B19 TiAu in Pmma, at 5 GPa / DFT-PBEsol / unit-cell edge length a: 4.559 Å / lattice parameter b: 2.828 Å / lattice parameter c: 4.884 Å / volumetric mass density: 12.91 g/cc / avg. NN distance rNN: 2.767 Å / shortest Ti–neighbor distance in the first coordination shell: 2.767 Å; vs lab value: TiAu (Pmma): a = 4.632, b = 2.949, c = 4.886 Å (polycrystal, 300 K, X-ray diffraction, on the paper's own axes)
C38H52N2S2 in P-1 / vdW-DF-cx (remark: doubtful: it includes the strain energy of another functional's geometry) / formation energy from the elements: -0.04 eV atom⁻¹
B3AlAs4 in Amm2 / DFT (r2SCAN) / transverse wave speed cT in a polycrystalline solid: 4.339 km s⁻¹ / θD^el: 564.8 K
Cd4Se2STe in Cm / HSE06@PBE / calculated electronic band gap: 1.05 eV
sulphur trioxide in R-3c / DFT (r2SCAN) / bulk elastic modulus: 202 GPa
Ti2Rh in I4/mmm / MS-PBEl / cell volume per atom: 15.3 Å^3/atom
Pr2Fe2O3Se2 in I4/mmm, ε_biax = -1.5% in the (001) plane / DFT-PBEsol / unit-cell edge length a: 3.879 Å / lattice parameter c: 18.14 Å / volumetric mass density: 7.295 g/cc / avg. NN distance rNN: 2.249 Å / shortest Pr–neighbor distance in the first coordination shell: 2.294 Å / longest Pr bond length in the first coordination shell: 2.294 Å; vs lab value: unstrained Pr2Fe2O3Se2 (I4/mmm): a = 4.047 Å (powder X-ray diffraction)
Co4Pt6Ni2CuAu3 in P1 / hybrid DFT (HSE06) / net magnetization: 0.71 μB per atom
SnHf2S2Se4 in P3m1 / r2SCAN+rVV10 / hole effective mass (harmonic mean over directions): 0.292 m0
C28H12F4N4O2S2 in P-1, external pressure of 3 GPa / HSE06+D3(BJ) / calculated electronic band gap: 0.76 eV
SnGeSe2 in C2/m / DFT (r2SCAN) / cell volume per atom: 24.6 Å^3/atom
dimanganese nitride in P-31m, parallel spin alignment / hybrid DFT (HSE06) / maximum spin magnetic moment on a single atom: 2.669 Bohr magnetons; vs lab value: Mn2N (orthorhombic, Pbcn): ordered moment 1.6 μB (for Mn, 120 K)
Ag2GeSTe2 in Cmc21, +1.6% uniaxial strain along [100], other dimensions held / DFT-PBEsol / reflectance at 589 nm: 29.58 % / index of refraction n for 589 nm light: 2.895 / k (589 nm): 1.128 / index of refraction n for 193 nm light: 1.541 / k (193 nm): 1.936
SrMg2P2 in I4/mmm / DFT-PBEsol / cell volume per atom: 22.0 Å^3/atom
Ba3Cu in Cmmm / hybrid DFT (HSE06) / DOS within ~0.2 eV of EF: 0.995 states/eV per atom / avg. Fermi velocity vF: 2.797 10⁵ m/s
Fe2NiPt in P4/mmm / SCAN+rVV10 / DOS within ~0.2 eV of EF: 0.586 states/eV per atom / avg. Fermi velocity vF: 5.064 10⁵ m/s / spin polarisation of the electronic states near the Fermi level: -51.96 % / maximum spin magnetic moment on a single atom: 3.039 Bohr magnetons
Y2BiTe in Imma / DFT-PBEsol / cell volume per atom: 29.2 Å^3/atom
PtLi5 in C2/m, keeping the PtAu5 lattice / DFT (r2SCAN) / avg. NN distance rNN: 2.661 Å / mean bond length between the Li site and its 12 nearest neighbours: 2.938 Å
Sc4Co2Cu in R-3m / hybrid DFT (HSE06) / DOS within ~0.2 eV of EF: 0.466 states/eV per atom
Cd2Hf3O8 in C2/m / SCAN+rVV10 (remark: doubtful: it includes the strain energy of another functional's geometry) / formation energy from the elements: -3.03 eV atom⁻¹
CsRb2CdF5 in Immm, biaxially strained by -2.25% in the (100) plane, cell otherwise fixed / PET-OMat-S+D3(BJ) (machine-learned potential) / strain energy Es: 5.839 meV per atom / mean in-plane normal stress in the tension-positive convention: -2.073 GPa
Ti2MnFeIr2Al2 in P-4m2 / MACE-MPA-0 (machine-learned potential) / formation energy from the elements: -0.73 eV atom⁻¹
TaNi3 in Pmmn / DFT (r2SCAN) / θD^el: 396.3 K
La2Pd2In in P4/mbm / CHGNet 0.3.0 (machine-learned potential) / cell volume per atom: 25.3 Å^3/atom